Computed values

Compound & Space group & Case & Functional & Remark & Result & experimental value \\
\hline
rocksalt NiH & - & (001)-oriented surface, 9.3 Å film & PBE & - & distance between the top and bottom atomic planes of the slab 7.769 Å; separation of the closest pair of atoms 1.776 Å & - \\
LaCuOSe & P4/nmm & - & MACE-MPA-0 (machine-learned potential) & - & cell volume per atom 18.4 Å³/atom & volume 18.19 Å³/atom (diffraction) \\
Hf3CN2 & P-3m1, No. 164 & (10-10)-oriented surface, 5.6 Å film & PBE & - & DOS near EF (about ±0.2 eV) 0.497 states/eV per atom & - \\
wurtzite GeC & P63mc, No. 186 & (10-10)-oriented surface, 8.4 Å film, hydrogen-capped & PBE & - & electron affinity χ 1.76 eV & - \\
4H-BaRuO3 & P63/mmc & neutral Ba vacancy (site 2 of 2), 40-atom cell, from the pure elements & MACE-MPA-0 (machine-learned potential) & - & formation energy 5.79 eV & - \\
Zn4Se2TeS & I-42m & neutral Se-on-S antisite, 32-atom cell & r²SCAN & - & calculated max. energy gap near EF 1.882 eV; calculated HOMO-LUMO gap 1.882 eV & - \\
MgCd3O4 & P-43m, No. 215 & - & PBEsol & - & energy of mixing ΔE_mix (reference states: CdO and MgO, both in space group F-43m) 0.190 meV atom⁻¹ & - \\
rutile MoO2 & - & (100)-oriented surface, 11.7 Å film & AM05 & - & WF 4.64 eV & MoO2 (P21/c): work function 5.9 eV (photoemission spectroscopy) \\
AlGaO3 & R3c, No. 161 & (11-20)-oriented surface, 7.3 Å film & LDA & - & electron affinity χ 4.98 eV & - \\
NbTi3C4 & Pmmm & - & RPBE & doubtful: it includes the strain energy of another functional's geometry & formation enthalpy -0.82 eV/atom & - \\
tetragonal PdO & P42/mmc & neutral O vacancy, 32-atom cell, Pd-rich & MACE-MPA-0 (machine-learned potential) & - & formation energy 1.66 eV & - \\
MnFeNi & P3m1 & neutral Fe-on-Mn antisite, 27-atom cell, from the pure elements & r²SCAN & doubtful: it includes the strain energy of another functional's geometry & formation energy -2.72 eV & - \\
romarchite (SnO) & - & 2D slab, 2 layers & r2SCAN+D3(BJ) & - & mean NN distance 2.222 Å; thickness d from the bottommost to the topmost atom 7.198 Å; average layer spacing d_avg 4.861 Å & - \\
hydrophilite (CaCl2) & - & (010)-oriented surface, 16.0 Å film & PBEsol & - & E_vac − E_VBM 7.82 eV & - \\
face-centered cubic Pd & - & (110)-oriented surface, 16.4 Å film & vdW-DF-C09 & - & WF 4.90 eV & work function 5.07 eV (single crystal, (110) face, recommended from several methods) \\
wurtzite ZnS & P63mc, No. 186 & - & PBE & - & calculated band gap 2.08 eV & band gap 3.91 eV (2H, 2 K, gap at Gamma) \\